Calculated properties

compound, space group, system, functional, calculated electronic band gap [eV], measured
Cd4SnTe5, R3m, -, GW (G0W0 from PBEsol), 1.19, -
AsO6SrV, P312, on the lattice of BaVAsO6, vdW-DF, 1.69, -
Ag6MnNi, I4/mmm, at 12 GPa, DFT-PBEsol, 0.00, -
Co2PtNi2Al5, P4mm, P4mm order with 27% unlike pairs, PBEsol+DMFT, 0.00, -
InO3Si, P-31m, -2% uniaxial strain along [1-100], GW (G0W0 from r2SCAN), 4.23, -
InGaSSe, Pmn21, -1% biaxial strain in the (001) plane, HSE06@PBE, 2.10, -
CdO, Fm-3m, +2% biaxial strain in the (110) plane, r2SCAN-L, 0.00, unstrained CdO (Fm-3m): optical gap = 2.3 eV (direct)
Co2GePtTi, Amm2, at 6 GPa, MS-PBEl, 0.00, -
Ca4Ni4Si3Ge, R3, +1.5% biaxial strain in the (0001) plane, HISS, 0.00, -
CdCu2Se4Sn, Fmm2, -, DFT-r2SCAN, 0.00, CdCu2Se4Sn (I-42m): band gap = 0.89 eV
C4CaO4, I41/amd, +0.8% uniaxial strain along [100], DFT-r2SCAN, 4.23, -
ordered Cr2Al0.5Ga0.5, Cmmm, -, DFT-r2SCAN, 0.00, -
CmCl3, P63/m, +3.6% shear strain between [11-20] and [1-100], LDA+U+SOC, 3.91, -
Ca2SiTe4, P2/m, -, r2SCAN-L, 0.00, -
C6H14N4O4Te2, P-1, -, DD-RSH-CAM, 4.20, -
Hf3MoS5Te3, P3m1, -, DFT-HSE06, 0.00, -
C5H4F2OS2, C2/c, +1% biaxial strain in the (100) plane, r2SCAN+rVV10, 3.51, -
HfIn2Rh4Si, P4/mmm, -, HSEsol+SOC, 0.00, -
C2F6O6S2Zn, R-3, -, HSE06+D3(BJ), 8.18, -
RbCdCO3F, P-6m2, -, HSE06@PBE, 3.51, "optical gap = 5.05 eV (powder, diffuse reflectance)"
Na2ScAsSe2S2, P2/m, -, DFT-PBEsol, 1.18, -
Ne, Im-3m, at 2 GPa, SCAN0, 16.55, Ne (solid) at ambient pressure: band gap = 21.69 eV (ionization to conduction band bottom)
Ba2O6SnTi, P4/mmm, -, DFT-HSE06, 3.22, -
TeO2, C2/c, +4.5% shear strain between [100] and [010], r2SCAN+D3(BJ), 3.02, unstrained TeO2 (amorphous): optical gap = 3.37 eV
Ni3W, P63/mmc, -, DFT-HSE06, 0.00, -
tetragonal CHN, I4mm, -, HSE06+D3, 8.32, -
BiCsS2, R3m, on the lattice of CsBiSe2, evGW0@PBEsol, 1.82, unstrained BiCsS2 (γ): band gap = 1.1 eV
C2H4N2O2, P21/c, -, DFT (LDA), 3.64, -
AlNb3TiW3, R3, -0.75% uniaxial strain along [11-20], r2SCAN+D3(BJ), 0.00, -
SrCuGe3, I4mm, -, DFT-HSE06, 0.00, -
SrAg2GeS3Se, P21, -, M06-SX, 1.52, -
As2Hf6Ni, P-62m, on the lattice of Ti6NiAs2, HISS, 0.00, -